Calculated properties

[DFT-HSE06] Pb6SSeTe4 (space group P1, No. 1), Al_Pb (next to 2 S and 4 Te), 1 in 18: calculated largest eigenvalue gap in the neighborhood of the Fermi level = 1.140 eV, calculated E_gap (HOMO-LUMO) = 0.000 eV
[HISS] Y3Sc2AlN6 (space group C2/m, No. 12), neutral Sc_Y (site 2 of 2), 36-atom cell: calculated largest eigenvalue gap in the neighborhood of the Fermi level = 1.804 eV, calculated E_gap (HOMO-LUMO) = 1.804 eV
[TPSSh] Sc5Al3N8 (space group P-4, No. 81): calculated largest eigenvalue gap in the neighborhood of the Fermi level = 3.266 eV, calculated E_gap (HOMO-LUMO) = 3.266 eV
[HSE06+D3(BJ)] BiS2 (space group C2/m, No. 12), Te_Bi (site 1 of 2), 1 in 12: calculated largest eigenvalue gap in the neighborhood of the Fermi level = 1.237 eV, calculated E_gap (HOMO-LUMO) = 0.000 eV; vs measured: BiS2 (monoclinic high-pressure phase, C2/m): band gap 1.1 eV (powder, UV-Vis-NIR spectroscopy)
[DFT-HSE06] SnSi5C6 (space group C222, No. 21): calculated largest eigenvalue gap in the neighborhood of the Fermi level = 2.283 eV, calculated E_gap (HOMO-LUMO) = 2.283 eV
[HSE12s] Ti2Pt2InSb (space group I-42d, No. 122): calculated largest eigenvalue gap in the neighborhood of the Fermi level = 1.105 eV, calculated E_gap (HOMO-LUMO) = 1.105 eV
[BEEF-vdW] Li2PtH6 (space group Fm-3m): calculated largest eigenvalue gap in the neighborhood of the Fermi level = 3.145 eV, calculated E_gap (HOMO-LUMO) = 3.145 eV
[SOGGA11] RbAgZnSe2 (space group C2/m, No. 12): calculated largest eigenvalue gap in the neighborhood of the Fermi level = 2.093 eV, calculated E_gap (HOMO-LUMO) = 2.093 eV
[DFT-PBEsol] Cs2UO2Cl4 (space group C2/m), neutral U vacancy, 36-atom cell: calculated largest eigenvalue gap in the neighborhood of the Fermi level = 0.842 eV, calculated E_gap (HOMO-LUMO) = 0.608 eV
[DFT-r2SCAN] CdAs2 (space group I4122, No. 98): calculated largest eigenvalue gap in the neighborhood of the Fermi level = 0.614 eV, calculated E_gap (HOMO-LUMO) = 0.614 eV; vs measured: band gap 1.0 eV (approximate value, crystalline)
[DFT-PBEsol] scheelite-type ZrSiO4, Au_Zr, 25% Au: calculated largest eigenvalue gap in the neighborhood of the Fermi level = 2.834 eV, calculated E_gap (HOMO-LUMO) = 0.135 eV; vs measured: undoped ZrSiO4 (amorphous): band gap 6.0 eV
[RS-DDH] MgCdZnSe3 (space group Imm2, No. 44), neutral Va_Cd, 30-atom cell: calculated largest eigenvalue gap in the neighborhood of the Fermi level = 1.783 eV, M_tot per cell = 2 μB, maximum spin magnetic moment on a single atom = 0.222 μB